HSE06 gives fangite (Tl3AsS4) (structure from r2SCAN with the rVV10 vdW correction) a calculated E_gap of 2.21 eV. As measured, it has a band gap of 1.8 eV.
HSE06+D3 predicts that ammonium chloride phase III has a ΔE_f of -0.71 eV per atom. Experimentally, NH4Cl (sal ammoniac, Pm-3m) has a formation enthalpy of -75.15 kcal/mol.
LAK predicts that K3B6O10Br in R3m has a calculated smallest valence-to-conduction band separation at the same k-point of 5.85 eV.
PBE gives Tl2TeI6 in P21/c a ΔE_f of -0.39 eV per atom.
HSE06 predicts that GdIr2 in Fd-3m has a ΔE_f of -0.81 eV per atom. In experiments on it, the formation enthalpy is -210 kJ/mol (powder, direct synthesis calorimetry).
r2SCAN gives TlTiO(PO4) in Pna21 a binding energy per atom relative to free atoms of 5.61 eV per atom.
r2SCAN predicts that perovskite KNiF3 in Pm-3m has a mean atomic volume of 12.9 Å3/atom.
PBE+D3 gives mullite-type BiMn2O5 a rigidity modulus μ of the isotropic aggregate of 71.3 GPa, an E (polycrystalline average) of 184 GPa, an isotropic Poisson's ratio of 0.290, a C11 of 169 GPa, a C12 of 106 GPa and a C13 of 91.6 GPa.
r²SCAN+D3 gives antifluorite dimagnesium silicide a longitudinal sound velocity of 8.03 km s⁻¹, a shear wave velocity of 5.10 km s⁻¹ and a Debye temperature (Θ_D) of 607 K. When Mg2Si (Fm-3m) is measured, the Debye temperature is 578 K (from elastic constants, from measured elastic constants).
PBEsol predicts that tetragonal BiOCl in P4/nmm (remark: the highest polar mode's) has a zone-center TO phonon frequency of 471 cm⁻¹.
LDA predicts that xenotime yttrium orthophosphate has a calculated smallest valence-to-conduction band separation at the same k-point of 6.26 eV. Experimentally, it has a band gap of 8.1 eV.
PBEsol, at 300 K with vibrations, on the crystal relaxed again in that predicts that rock-salt SrO in Fm-3m has a mean atomic volume of 17.0 Å3/atom. When it is measured, the volume is 17.01 Å³/atom (diffraction).
B3LYP predicts that PbFe12O19 in P63/mmc has a calculated smallest valence-to-conduction band separation at the same k-point of 3.15 eV.
r²SCAN0 gives AlB2-type yttrium diboride a ΔE_f of -0.62 eV per atom.
r²SCAN0 gives cubic thallium sesquioxide a mean atomic volume of 14.3 Å3/atom. Experimentally, it has a volume of 14.62 Å³/atom (diffraction).
vdW-DF3-opt2 predicts that brownmillerite-type Sr2Co2O5 in Ima2 has a C33 of 192 GPa, a C44 of 46.6 GPa and a C66 of 55.2 GPa.
optB86b-vdW predicts that filled skutterudite PrFe4P12 (remark: 4f moments left out) has a spin contribution to the Fe magnetic moment of 0.00 μB.
r²SCAN0 gives Cu12Sb4S13 tetrahedrite a net magnetization of 0.07 μB/atom.
AM05 gives NaCl-type cerium mononitride an a-axis lattice constant of 4.990 Å. Measurements on it find a = 5.01 Å (NaCl type).
BEEF-vdW, with its ensemble's spread gives alpha-disodium tetraborate in P-1 a ΔE_f of -2.35 eV per atom. When it is measured, the formation enthalpy is -777.7 kcal/mol (298 K, crystalline).
vdW-DF2 predicts that La3Se4 in I-43d has a net magnetization of 0.00 μB/atom.
B3LYP predicts that PbVO3Cl in Pnma (on the r2SCAN+rVV10 structure) has a calculated smallest valence-to-conduction band separation at the same k-point of 3.62 eV. As measured, PbVO3Cl (Pnma) has a band gap of 2.25 eV (powder, diffuse reflectance).
AM05 predicts that A15 trivanadium silicide in Pm-3n has a spin contribution to the V magnetic moment of 0.00 μB.
r²SCANh gives PbCl2-type barium dibromide an a-axis lattice constant of 8.328 Å, a unit cell dimension b of 4.992 Å and a c of 9.979 Å. Experimentally, BaBr2 (Pnma) has a = 8.276, b = 4.956, c = 9.919 Å (quoted from Brackett et al., on the paper's own axes).